Simulation summary

According to rVV10, Mo<sub>2</sub>NbSnS<sub>8</sub> (#38) (-1.6% uniaxial deformation along [001]) has an atomic volume of 20.3 Å³/atom.
At the PBEsol level, Cs2CdClI3 (Immm) shows an atomic volume of 42.2 Å³/atom.
According to r2SCAN+SOC, Ba<sub>6</sub>MgAg (#139) has an atomic volume of 51.8 Å³/atom.
At the r2SCAN level, Al<sub>4</sub>Zr<sub>2</sub>C<sub>5</sub> (#166) (-0.75% (10-10) biaxial strain) shows an atomic volume of 11.9 Å³/atom. As measured, unstrained Al4Zr2C5 (R3m) has a volume of 11.86 Å³/atom (diffraction).
According to HSE06, USn (#166) (+1.6% uniaxial deformation along [0001]) (remark: doubtful: it relaxed to a cell whose proportions differ from the given one's by over 8%) has an atomic volume of 26.0 Å³/atom.
At the r2SCAN level, Ba<sub>2</sub>FeTaO<sub>6</sub> (#123) (remark: not the ground state) shows an atomic volume of 13.5 Å³/atom.
At the PBEsol level, Rh<sub>3</sub>PO<sub>7</sub> (#160) shows an atomic volume of 12.3 Å³/atom.
According to r2SCAN+D3(BJ), C14H30Cl2N4O8 (P1) (at 4 GPa) (remark: doubtful: the cell isn't fully relaxed) has an atomic volume of 7.1 Å³/atom. Experiment gives C14H30Cl2N4O8 (P1) at ambient pressure a volume of 8.63 Å³/atom (293 K, diffraction).
At the r2SCAN level, CsMnVF<sub>6</sub> (#162) shows an atomic volume of 18.5 Å³/atom.
At the MS-B86bl level, W<sub>3</sub>Pt<sub>2</sub>Ni (#123) shows an atomic volume of 14.4 Å³/atom.
According to r2SCAN+D3(BJ), C<sub>4</sub>H<sub>10</sub>Se (#4) has an atomic volume of 9.3 Å³/atom.
According to rVV10, TiW<sub>3</sub>S<sub>7</sub>Te (#156) has an atomic volume of 19.7 Å³/atom.
According to PBEsol, BaMn<sub>2</sub>Ge<sub>2</sub> (#139) (collinear AFM, moments changing sign from one (100) plane to the next) has an atomic volume of 20.5 Å³/atom.
At the PBEsol level, Na<sub>2</sub>LiPSe<sub>4</sub> (#82) shows an atomic volume of 24.2 Å³/atom.
At the r2SCAN level, Ga2Se3 (P61) (+1% biaxial strain in the (10-10) plane) shows an atomic volume of 25.7 Å³/atom. As measured, unstrained Ga2Se3 (Cc) has a volume of 24.56 Å³/atom (diffraction).
According to MACE-MPA-0 (machine-learned potential), ordered Mg<sub>0.25</sub>Cd<sub>0.5</sub>Hg<sub>0.25</sub>S (#121) (-0.8% uniaxial deformation along [100]) has an atomic volume of 25.6 Å³/atom.
According to rev-vdW-DF2, ordered GaTe<sub>0.25</sub>Se<sub>0.75</sub> (#6) has an atomic volume of 26.4 Å³/atom.
At the r2SCAN level, Ir<sub>2</sub>RhCo<sub>4</sub>Ni (#123) (remark: doubtful) shows an atomic volume of 12.4 Å³/atom.
At the r2SCAN level, Hg2Zn2SeTe3 (P-4m2) shows an atomic volume of 30.3 Å³/atom.
At the SCAN level, Sc<sub>3</sub>Sn (#221) shows an atomic volume of 22.8 Å³/atom.
At the PET-OMAD-S (machine-learned potential) level, CsRhS<sub>2</sub> (#160) shows an atomic volume of 21.6 Å³/atom.
At the r2SCAN level, Ag<sub>2</sub>CuF<sub>4</sub> (#64) (+1% (001) biaxial strain) shows an atomic volume of 15.5 Å³/atom.
According to PET-OMat-S (machine-learned potential), Be<sub>8</sub>Ta<sub>3</sub>Ti (#69) has an atomic volume of 11.5 Å³/atom.
According to PBEsol, Pb<sub>5</sub>Sn<sub>2</sub>Te<sub>7</sub> (#71) has an atomic volume of 32.8 Å³/atom.
At the MACE-MPA-0 (machine-learned potential) level, La<sub>2</sub>CrRu<sub>3</sub>P<sub>4</sub> (#115) shows an atomic volume of 17.1 Å³/atom.
According to MACE-MPA-0 (machine-learned potential), UNCl (#129) has an atomic volume of 17.6 Å³/atom. Measurements on it find a volume of 17.97 Å³/atom (diffraction).
At the r2SCAN level, FeSn<sub>4</sub> (#124) (+1.5% (001) biaxial strain) (remark: doubtful) shows an atomic volume of 23.2 Å³/atom.
According to HSE06, Pd<sub>4</sub>NiCoSn<sub>2</sub> (#47) has an atomic volume of 15.2 Å³/atom.
According to MS2, Hf<sub>3</sub>Si<sub>3</sub>N<sub>8</sub> (#146) (+4.5% (0001) biaxial strain) has an atomic volume of 12.2 Å³/atom.
According to PBEsol, TlTaO4 (P2/c) has an atomic volume of 12.8 Å³/atom.
According to PBEsol, ordered In<sub>0.8</sub>Al<sub>0.2</sub>As<sub>0.8</sub>Sb<sub>0.2</sub> (#44) has an atomic volume of 28.2 Å³/atom.
At the HSE06 level, Zr<sub>2</sub>PbC (#194) shows an atomic volume of 18.4 Å³/atom.